Simulation summary

With r2SCAN+D4, we obtain for B27 TiSi a mean atomic volume of 14.6 Å3/atom.
Calculations on tetragonal WSi2 [I4/mmm] with BLYP yield an a of 3.285 Å and a lattice constant c of 7.947 Å. In experiments on WSi2 (I4/mmm), a = 3.211, c = 7.868 Å (C11).
With HSE06, we obtain for Ba2BiInSe5 [Cmc21] an a of 4.320 Å, a unit cell dimension b of 19.329 Å and a lattice constant c of 13.332 Å. As measured, it has a = 4.328, b = 19.117, c = 13.181 Å (293 K, diffraction, on the paper's own axes).
Calculations on B2 RuSc [Pm-3m, no. 221] with r²SCAN yield an a of 3.197 Å. Experimentally, RuSc (Pm-3m) has a = 3.203 Å (experimental lattice constant quoted from earlier work).